Computed values

rev-vdW-DF2 gives FeGe2 [I4/mcm] a ΔEf of -0.07 eV atom⁻¹.
LDA predicts that chromium gallium carbide (Cr2GaC) [#194] has an elastic stiffness coefficient c33 of 393 GPa, an elastic stiffness coefficient c44 of 156 GPa and an elastic stiffness coefficient c66 of 138 GPa.
r²SCAN gives filled skutterudite LaRu4Sb12 an elastic stiffness coefficient c33 of 206 GPa, an elastic stiffness coefficient c44 of 45.1 GPa and an elastic stiffness coefficient c66 of 45.1 GPa.
HSE predicts that kesterite-type copper zinc tin sulphide has a volume of 20.2 Å^3/atom. Experimentally, it has a volume of 20.02 Å³/atom (293 K, diffraction).
revPBE predicts that CsCl-type caesium iodide has an elastic stiffness coefficient c33 of 17.5 GPa, an elastic stiffness coefficient c44 of 1.7 GPa and an elastic stiffness coefficient c66 of 1.7 GPa. In the lab, CsI (Pm-3m) shows a C44 of 6.2 GPa (single crystal, 298 K, adiabatic).
LAK gives Pb2V2O5(SeO3)2 [#2] a volume of 14.6 Å^3/atom. As measured, it has a volume of 14.04 Å³/atom (293 K, diffraction).
r2SCAN+rVV10 gives Ga4SnS7 [#7] a lattice parameter a of 7.262 angstrom, a cell parameter along the b axis of 6.357 angstrom, a lattice parameter c of 12.417 angstrom and an angle β between lattice vectors a and c of 106.63 degrees. As measured, it has a = 7.269, b = 6.361, c = 12.408 Å (293 K, X-ray diffraction, on the paper's own axes).
rVV10 gives caesium antimony bromide (Cs3Sb2Br9) [#164] a lattice parameter a of 7.857 angstrom and a lattice parameter c of 9.748 angstrom. In experiments on it, a = 7.902, c = 9.712 Å (layered vacancy-ordered perovskite, 300 K, powder XRD).
vdW-DF3-opt2 predicts that cerium tritelluride (CeTe3) [#63] has a volume of 30.7 Å^3/atom. Measurements on CeTe3 (Ama2) find a volume of 31.13 Å³/atom (diffraction).
r2SCAN+U gives spinel zinc cobaltite a lattice parameter a of 8.068 angstrom. In the lab, it shows a = 8.047 Å (spinel).
an optimally tuned hybrid gives dilithium oxide (Li2O) [#225] (r²SCAN-relaxed geometry) a calculated minimum vertical gap between the valence and conduction bands of 8.94 eV.
HSEsol predicts that TiBe12 [I4/mmm] has an elastic stiffness coefficient c33 of 336 GPa, an elastic stiffness coefficient c44 of 143 GPa and an elastic stiffness coefficient c66 of 126 GPa.
GGA-PBE gives Ca5(BO3)3F [Cm] a ΔEf of -3.00 eV atom⁻¹.
G0W0 from r2SCAN predicts that orthorhombic lanthanum scandium oxide [#62] (r²SCAN-relaxed geometry) has a calculated minimum vertical gap between the valence and conduction bands of 6.98 eV. In the lab, it shows a band gap of 6.0 eV (onset of optical conductivity).
revPBE predicts that Th3P4-type La3Se4 has a longitudinal sound speed of 3.64 km/s, a transverse sound velocity vt of 1.74 km/s and a θ_Debye of 193 K. In the lab, it shows a Debye temperature of 195 K (calorimetric).
GGA-PBEsol gives HoNiSb [#216] a ΔEf of -0.95 eV atom⁻¹.
r²SCAN predicts that cubic dimagnesium germanide has a volume of 21.5 Å^3/atom.
r2SCAN0 gives chalcostibite copper antimony disulphide a calculated minimum vertical gap between the valence and conduction bands of 2.42 eV. Measurements on it find a smallest direct gap of 1.41 eV (orthorhombic chalcostibite, powder, UV-VIS-NIR diffuse reflectance).
AM05 predicts that GdB6 [Pm-3m] (remark: in its own antiferromagnetic order) has a total magnetic moment per atom of 0.00 μ_B/atom.
r2SCAN-L gives L21 Ni2TiGa a total magnetic moment per atom of 0.00 μ_B/atom.
rev-vdW-DF2 predicts that CdCl2-type nickelous chloride has a lattice parameter a of 3.457 angstrom and a lattice parameter c of 16.950 angstrom. In experiments on it, a = 3.478, c = 17.41 Å.
HSE06+D3 gives calcium dicarbide (CaC2) [#139] a volume of 15.4 Å^3/atom. Experiment gives CaC2 (P-1) a volume of 16.32 Å³/atom (diffraction).
revTPSS predicts that NaSc(SeO3)2 [#62] has a ΔEf of -1.72 eV atom⁻¹.
r2SCAN+D3 predicts that LuAu2 [#139] has a ΔEf of -0.92 eV atom⁻¹.
RPBE predicts that Lu5Sn3 [#193] has a volume of 27.4 Å^3/atom.
PBE+D3 gives Li2In2GeSe6 [#9] a lattice parameter a of 12.682 angstrom, a cell parameter along the b axis of 7.363 angstrom, a lattice parameter c of 12.652 angstrom and an angle β between lattice vectors a and c of 110.57 degrees. When it is measured, a = 12.723, b = 7.453, c = 12.67 Å (single crystal, 296 K, single-crystal diffraction, on the paper's own axes).
vdW-DF2 gives C15 NbCr2 a spin moment of niobium of 0.00 μB and a spin moment of chromium of 0.00 μB.
rev-vdW-DF2 predicts that orthorhombic trichromium dicarbide has a lattice parameter a of 5.457 angstrom, a cell parameter along the b axis of 2.781 angstrom and a lattice parameter c of 11.410 angstrom. Experimentally, Cr3C2 (Pnma) has a = 5.53 Å (oP20, on the paper's own axes).
LAK predicts that GdAgGe [#189] has a longitudinal sound speed of 4.20 km/s, a transverse sound velocity vt of 2.47 km/s and a θ_Debye of 289 K.
RPBE predicts that gray As [R-3m] (remark: it relaxed far from the starting structure) has a volume of 41.4 Å^3/atom. Experiment gives it a volume of 21.53 Å³/atom (diffraction).
vdW-DF2 predicts that fcc Ca [Fm-3m] has a G_iso of 6.22 GPa, an isotropic Young's modulus of 16.7 GPa, an isotropic Poisson's ratio of 0.340, an elastic stiffness coefficient c11 of 21.8 GPa, an elastic stiffness coefficient c12 of 15.1 GPa and an elastic stiffness coefficient c13 of 15.1 GPa. In the lab, Ca (Fm-3m) shows a shear modulus of 7.85 GPa (348 K), a Young's modulus of 20.6 GPa, a Poisson's ratio of 0.305 (fcc (A1), 348 K), a C11 of 22.8 GPa (single crystal) and a C12 of 16 GPa (single crystal).
AM05 predicts that Pb2VO2(SeO3)2Cl [#4] has a volume of 16.2 Å^3/atom. Measurements on Pb2VO2(SeO3)2Cl (P21) find a volume of 15.75 Å³/atom (293 K, diffraction).